Compound & Symmetry & Case & experiment & Functional & Remark & Result \\
\hline
Cu2InAlSe4 & I-4 & +0.75% biaxial strain in the (001) plane & - & DFT-HSE06 & - & computed smallest direct gap 1.476 eV; energy relative to the unstrained cell 0.576 meV/atom; mean in-plane stress, positive in tension 0.515 GPa \\
In8Ta3Hf & I4/mmm & - & - & DFT-r2SCAN & - & volume 21.8 Å³ per atom \\
NaCl-type SnSe & - & +1.2% uniaxial strain along [110] & - & DFT-PBEsol & doubtful; without LO-TO splitting & top optical phonon 40 cm⁻¹ \\
FeB & Cmcm & +2.4% biaxial strain in the (001) plane & - & MACE-MPA-0 (machine-learned potential) & without LO-TO splitting & top optical phonon 730 cm⁻¹ \\
NiZnP & F-43m & - & - & LAK & - & energy of formation -0.17 eV per atom \\
alpha-GeTe & - & +1% uniaxial strain along [1-100] & unstrained GeTe (Fm-3m): volume 27.27 Å³/atom (diffraction) & DFT (LDA) & - & volume 26.1 Å³ per atom \\
β-Pt2Si & - & - & Pt2Si (I4/mmm): formation enthalpy -190 kJ/mol (298.15 K, calorimetry) & DFT-HSE06 & - & energy of formation -0.81 eV per atom \\
TiS2 & P42/mnm & at 6 GPa & TiS2 (CdI2 type, P-3m1) at ambient pressure: band gap 0.3 eV (single crystal) & GFN1-xTB (tight binding) & doubtful: the gap is so narrow that the bands may be crossed or inverted & computed band gap 0.13 eV \\
In3Sc4N7 & R3m & -4.5% uniaxial strain along [0001], other dimensions held & - & DFT-r2SCAN & - & mean distance to the nearest neighbour 2.239 Å; shortest distance from Sc to its first shell of neighbours 2.214 Å; longest distance from Sc to its first shell of neighbours 2.244 Å \\
In5N3P2 & R-3m & - & - & DFT-r2SCAN & doubtful & density of states within about 0.2 eV of the Fermi level 0.216 states/eV per atom \\
Ga7P3As3Sb & R3m & - & - & PET-MAD-S 1.6 (machine-learned potential) & - & energy of formation -0.41 eV per atom \\
Y4GaN5 & Imm2 & - & - & DFT-r2SCAN & without LO-TO splitting & top optical phonon 602 cm⁻¹ \\
Sc2S & P-3m1 & +3.6% uniaxial strain along [1-100], other dimensions held & - & TM & - & density of states within about 0.2 eV of the Fermi level 1.061 states/eV per atom; mean Fermi velocity 2.226 10⁵ m/s \\
Ca3GeF2 & Cmcm & on the lattice of Ca3SnF2 & - & PBE0 & - & computed smallest direct gap 1.698 eV \\
K2CsAsO4 & I-42m & at 10 GPa & - & r2SCAN+D4 & - & lowest optical phonon at the zone centre (negative if imaginary) 36.52 cm⁻¹; mean electronic relative permittivity 2.786; long-wavelength refractive index (mean over directions) 1.669; birefringence (extraordinary less ordinary index) -0.007 \\
MgCd2ZnSe4 & Pmm2 & - & - & DFT-PBEsol & - & lowest optical phonon at the zone centre (negative if imaginary) 40.43 cm⁻¹ \\
Co3SiAl2 & P4/mmm & - & - & DFT-HSE06 & - & computed band gap 0.00 eV \\
In3Na2Br2Cl3 & Cm & - & - & DFT-PBEsol & - & computed band gap 1.97 eV \\
Pt3NiTa6 & Amm2 & -0.75% biaxial strain in the (100) plane & - & DFT-PBEsol & - & longest distance from Pt to its first shell of neighbours 3.287 Å; strain normal to the (100) plane 0.633 % \\
Na2MnGeS4 & I-4 & - & - & r2SCAN+rVV10 & - & volume 22.9 Å³ per atom \\
NiHfGe2 & P4/nmm & - & - & DFT-PBEsol & - & bulk modulus 139 GPa \\
Ti3B2 & P4/mbm & - & - & DFT-r2SCAN & - & density of states within about 0.2 eV of the Fermi level 1.095 states/eV per atom \\
KNaCdSiS2Se2 & P1 & - & - & PET-MAD-S 1.6 (machine-learned potential) & - & shear modulus (Hill average) 12.34 GPa; Young's modulus (Hill average) 32.75 GPa; Poisson's ratio (Hill average) 0.327; longitudinal speed of sound in a polycrystal 3.687 km/s; transverse speed of sound in a polycrystal 1.868 km/s; elastic Debye temperature 213.4 K \\
ordered AlAs0.25Sb0.75 & Pmm2 & - & - & DFT-PBEsol & - & volume 27.5 Å³ per atom \\